SevenNet-l3i5 (machine-learned potential) gives tetragonal GeSb₂S₄ (I4̄m2, no. 119) a lowest q = 0 optical phonon frequency ν_opt (minus sign if imaginary) of -174.0 cm^-1.
DFT (PBEsol) gives orthorhombic GaAlAsSb (I2₁2₁2₁, no. 24) a calculated smallest valence-to-conduction band gap at the same k-point of 0.696 eV.
WC gives hexagonal ordered W₀.₅Mo₀.₅Te₂ (P6̄m2, no. 187) (+1.5% biaxial strain in the (0001) plane) (remark: doubtful) an electron band mass of 0.50 m0.
MACE-MPA-0 (machine-learned potential) predicts that cubic K₃SbS₄ (I4̄3m, no. 217) has an elastic modulus C11 of 31.96 GPa, an elastic modulus C12 of 3.40 GPa and an elastic modulus C44 of -1.55 GPa.
As measured, unstrained RbF (rock-salt, Fm-3m) has a density of 3.74 g/cm³. DFT (PBE) gives B1 RbF (-3% biaxial strain in the (110) plane) a crystal density of 3.796 g cm⁻³, a mean NN distance of 2.785 Å, a minimum distance from Rb to its nearest neighbors of 2.785 Å, a d_max from Rb to its first coordination shell of 2.866 Å and a (110) out-of-plane strain of 2.559 %.
r2SCAN meta-GGA predicts that monoclinic ordered CdS₀.₁Se₀.₉ (Cm, no. 8) (remark: doubtful: it includes the strain energy of another functional's geometry) has an E_f of -0.8 eV/atom.
In the lab, unstrained InTlSe2 (I4/mcm) shows a volume of 27.77 Å³/atom (diffraction). DFT-LDA gives InTlSe2 (I4/mcm) (+0.75% biaxial strain in the (001) plane) an average volume per atom of 25 Å^3/atom.
DFT (PBEsol) gives shandite-type Ni₃Tl₂S₂ (+3% biaxial strain in the (10-10) plane) an average volume per atom of 17 Å^3/atom.
r²SCAN+rVV10 predicts that SnSiO4 (I41md) (+1.2% biaxial strain in the (001) plane) has a calculated band gap Eg of 3.1 eV.
DFT (PBE) gives smithsonite (ZnCO₃) an electron band mass of 0.69 m0.
Measurements on Cu2P2O7 (C2/m) find a volume of 10.91 Å³/atom (diffraction). DFT (PBE) gives beta-Cu₂P₂O₇ (remark: doubtful) an average volume per atom of 12 Å^3/atom.
In experiments on Si3N4 (γ, spinel, Fd-3m) at ambient pressure, the band gap is 5.05 eV. GFN1-xTB (tight binding) predicts that gamma-Si3N4 (Fd-3m) (at 1.5 GPa) has a calculated band gap Eg of 4.6 eV.
PET-OMat-S (machine-learned potential) gives rhombohedral CoPtSi₂Ge₂ (R3̄m, no. 166) a lowest q = 0 optical phonon frequency ν_opt (minus sign if imaginary) of 67.84 cm^-1.
DFT (PBE) predicts that orthorhombic ordered Sn₀.₄Si₀.₁Ge₀.₅ (Imm2, no. 44) has a calculated band gap Eg of 0.0 eV.
Measurements on NbN (hexagonal) find a formation enthalpy of -55.9 kcal/mol (298 K). PET-MAD-S 1.6 (machine-learned potential) predicts that NbN (Fm-3m) has an E_f of -1.1 eV/atom.
revPBE predicts that orthorhombic TiVSi₄ (F222, no. 22) (-2.4% biaxial strain in the (100) plane) has a N(E) within ~0.2 eV of EF of 0.296 states/eV per atom.
r2SCAN meta-GGA gives monoclinic TiW (P2₁/m, no. 11) (+1% biaxial strain in the (001) plane) (remark: without LO-TO splitting) an ω_max(Γ) of 268 cm^-1.
DFT (PBEsol) predicts that tetragonal ordered InSb₀.₅As₀.₅ (P4̄m2, no. 115) has an elastic modulus C44 of 28.32 GPa, a Poisson's ratio from the Hill-averaged bulk and shear moduli of 0.298, a Vickers hardness HV from an empirical formula of 3.300 GPa, a longitudinal wave velocity of the polycrystalline aggregate of 3.717 km/s, a transverse sound velocity vt of the polycrystalline aggregate of 1.993 km/s and a Debye temperature (elastic) of 208.4 K.
DFT (PBE) predicts that monoclinic CaGa₄O₇ (C2/c, no. 15) (+1% biaxial strain in the (001) plane) has a total energy per atom referenced to zero strain of 1.498 meV atom⁻¹ and an average in-plane normal stress (+ tensile, − compressive) of 1.667 GPa.
SevenNet-l3i5 (machine-learned potential) predicts that tetragonal Cs₃NbO₈ (I4̄2m, no. 121) has an average volume per atom of 20 Å^3/atom.
rev-vdW-DF2 predicts that trigonal ZrSnSSe₃ (P3m1, no. 156) has an average volume per atom of 25 Å^3/atom.
HSE06 hybrid DFT gives an isolated sheet of VSSe (remark: doubtful) a maximum local spin moment of 1.203 μ_B.
DFT (PBEsol) gives a sheet of BiCl3 a conduction band minimum below the vacuum level of 4.3 eV.
DFT (PBE) gives trigonal HfSiC₂ (P3m1, no. 156) an E_f of -0.1 eV/atom.